Calculated properties

Q: What does DFT-PBE give for cubic SrNbO3 in Pm-3m (at the lattice parameters of SrFeO3)?
A: The bulk modulus B is 344 GPa.

Q: What does DFT-PBEsol give for rhombohedral MgZnO2 in R-3m?
A: The unit-cell edge length a is 3.007 Å, the unit-cell edge length c is 14.62 Å, the density ρ is 5.295 g cm⁻³, the average nearest-neighbor distance is 2.111 Å, the shortest center-to-vertex distance in the O coordination polyhedron is 2.101 Å and the longest O–neighbour distance in the first coordination sphere is 2.141 Å.

Task: estimate the DFT-r2SCAN result for Sr2HfSnO6 in Fm-3m (remark: without LO-TO splitting).
Answer: maximum zone-center phonon frequency (no LO-TO splitting) 852 cm⁻¹

Task: estimate the DFT-r2SCAN result for orthorhombic Ca2SnO4 (calcium orthostannate) in Pbam (uniaxial strain ∥ [001]: -1%).
Answer: average volume per atom 13.0 A^3/atom
Experimentally, unstrained Ca2SnO4 (Pbam) has a volume of 13.02 Å³/atom (diffraction).